Computed values

monoclinic rubidium gold bromide (RbAuBr₃) in C2/m was studied in r²SCAN+rVV10, where its mean atomic volume equals 33 Å³/atom. When RbAuBr3 (C2/m) is measured, the volume is 33.93 Å³/atom (diffraction).
Within the Bethe-Salpeter equation (on r²SCAN's bands, from G0W0's gap), lizardite Mg₃Si₂O₅(OH)₄ in P6₃cm is found to have a computed excitation energy of the lowest bright exciton (using the G0W0 quasiparticle gap) of 7.45 eV.
Within r2SCAN, tetragonal Na₃Tl intermetallic in I4/mmm is found to have a ΔEf of -0.1 eV per atom.
tetragonal HgCdGeTe₄ in I4̄ was studied in r²SCAN+rVV10, where its wavenumber of the lowest optical phonon at the Γ point equals 37 cm-1 and its highest zone-centre phonon wavenumber with the longitudinal-optical (LO) correction equals 240 cm-1.
orthorhombic Mg₂Cd intermetallic in Cmcm was studied in r2SCAN, where its volumetric mass density equals 4.18 g/cc, its energy relative to competing phases equals 16 meV per atom, its cohesive energy Ec equals 1.57 eV per atom and its DOS at the Fermi level equals 0.30 per eV per atom.
Within r2SCAN, monoclinic beryllium vanadium nitride (Be₂VN₃) in Cc is found to have a ΔEf of -1.1 eV per atom.
monoclinic La₃Ge₂Br₃ in P2₁/m (non-spin-polarized) was studied in r²SCAN+rVV10, where its mean atomic volume equals 30 Å³/atom.
Within PBE, rhombohedral La₂Ir₃Be intermetallic in R3̄m is found to have a mean atomic volume of 18 Å³/atom.